Computed values

| compound | symmetry | system | experiment | theory | volume per atom [Å³ per atom] |
|---|---|---|---|---|---|
| AuPS2 | Pm | -1% biaxial strain in the (100) plane | - | rVV10 | 22.5 |
| Ni3Ag | Pm-3m | - | - | HSE06 | 12.5 |
| LaPd4Al3 | R-3m | - | - | optB88-vdW | 18.2 |
| ZrHf₂S₄Se₂ | P3m1 | - | - | r2SCAN+D3(BJ) | 23.4 |
| rhombohedral BaBiO3 | R-3 | +1.6% uniaxial strain along [0001] | unstrained BaBiO3 (R-3): volume = 16.58 Å³/atom (diffraction) | r2SCAN | 16.7 |
| Ga₃La₂Mg | P4/mmm | - | - | PBEsol | 22.8 |
| Pb₂C | I4̄m2 | - | - | MS-B86bl | 25.2 |
| H2InI2Br3 | P1 | - | - | HSE06+D3(BJ) | 30.7 |
| Zr2Si | I4/mcm | - | volume = 19.39 Å³/atom (diffraction) | HISS | 19.2 |
| vacancy-ordered double perovskite rubidium hexabromoplatinate | - | - | - | PBEsol | 30.9 |
| Zn3Al2S5Se | R3 | -0.5% biaxial strain in the (0001) plane | - | MACE-MPA-0 (machine-learned potential) | 21.8 |
| Sc₂N | P3̄m1 | - | - | vdW-DF-cx | 15.9 |